DFT results

With PET-OMAD-S (machine-learned potential), we obtain for Zn4Te2SSe in Amm2 an energy of formation of -0.53 eV per atom.
With r²SCAN, we obtain for an antimony-on-selenium substitution (next to 1 Cd and 3 Zn) in ZnCdSSe in P3m1 (1 out of 8) (remark: doubtful: the moment doesn't fit the electron count, so bands are partly filled on this k-mesh) a calculated widest gap near the Fermi level of 0.949 eV and a calculated gap between filled and empty levels of 0.000 eV. When Cd0.5Zn0.5S0.5Se0.5 (wurtzite, P63mc) is measured, the band gap is 2.45 eV (film, 300 K, optical transmission).